Computed values

orthorhombic W3GeSi5 (Imm2, orthorhombic)
functional: TPSS
calculated band gap: 0.0 eV

cotunnite (PbCl2) (Pnma)
functional: revPBE
calculated band gap: 3.9 eV
measured: band gap = 4.86 eV (orthorhombic, 5 K, from n=1 and n=2 excitons, assumed hydrogenic, exciton series)

rhombohedral Sn2SiC (R3m, rhombohedral)
functional: optB88-vdW
calculated band gap: 0.0 eV

hexagonal Ti2TaAlC2 (P63/mmc, hexagonal)
functional: DFT (LDA)
calculated band gap: 0.0 eV

orthorhombic Al4PAs2Sb (Pmm2, orthorhombic)
functional: GW (G0W0@PBE)
calculated band gap: 1.4 eV

BaSrHfTiO6 (Pmm2)
functional: TPSS
calculated band gap: 2.5 eV

monoclinic SnSi2O6 (C2, monoclinic)
functional: PBE0@PBE
calculated band gap: 5.8 eV

trigonal InGa2As3 (P3m1, trigonal), under biaxial strain of +1.6% in the (10-10) plane
functional: PBE0
remark: doubtful: the step to a band edge, which was taken from another method's bands, may not hold here
calculated band gap: 0.9 eV

demicheleite-(Br) (BiSBr) (Pnma), +2% biaxial strain in the (010) plane
functional: HSE06@PBE
calculated band gap: 2.7 eV
measured: unstrained BiSBr (SbSI type, Pnma): band gap = 1.88 eV

cubic PbF2 (Fm-3m, cubic), fluorite (C1) input geometry
functional: DFT-PBE
calculated band gap: 4.4 eV
measured: band gap = 5.84 eV (298 K, reflectance)

monoclinic SnGe2N4 (P21/m, monoclinic)
functional: DFT (r2SCAN)
calculated band gap: 1.6 eV

tetragonal NiCuAl4 (P4/mmm, tetragonal)
functional: WC
calculated band gap: 0.0 eV

δ-WN, -1.5% (11-20) biaxial strain, out-of-plane dimension fixed
functional: revPBE
calculated band gap: 0.0 eV

orthorhombic ScInZr2N4 (Cmmm, orthorhombic)
functional: DFT (r2SCAN)
calculated band gap: 0.0 eV

hexagonal AlBN2 (P-6m2, hexagonal)
functional: vdW-DF-cx
calculated band gap: 2.2 eV

trigonal Al3B3N5As (P3m1, trigonal)
functional: TPSS
calculated band gap: 0.0 eV